First-principles data

[SevenNet-l3i5 (machine-learned potential)] SmY₂O₄Cl (P4/mmm, No. 123), at 3 GPa: cell volume per atom = 17.1 Å^3/atom
[MACE-MPA-0 (machine-learned potential)] HfZr2Ni3Al3 (Amm2), +1.5% biaxial strain in the (001) plane: cell volume per atom = 16.2 Å^3/atom
[revTPSS] SnSiO4 (Cmmm), +2.4% biaxial strain in the (010) plane: cell volume per atom = 10.5 Å^3/atom
[CHGNet 0.3.0 (machine-learned potential)] Hf3NbO8 (Amm2): cell volume per atom = 11.2 Å^3/atom
[GGA-PBEsol] sodium germanate (Na₂GeO₃) (Cmc2₁, No. 36), +1.5% biaxial strain in the (001) plane: cell volume per atom = 14.2 Å^3/atom [lab value: unstrained Na2GeO3 (Cmc21): volume 13.78 Å³/atom (diffraction)]
[MACE-MPA-0 (machine-learned potential)] Pt₄AgCuIn₂ (P4/mmm, No. 123), -1.5% uniaxial strain along [110]: cell volume per atom = 16.4 Å^3/atom
[PET-OMat-S (machine-learned potential)] Hg₂SSe (P3m1, No. 156), -1.2% biaxial strain in the (0001) plane: cell volume per atom = 28.5 Å^3/atom
[PET-OMat-S (machine-learned potential)] half-Heusler yttrium platinum bismuthide: cell volume per atom = 25.6 Å^3/atom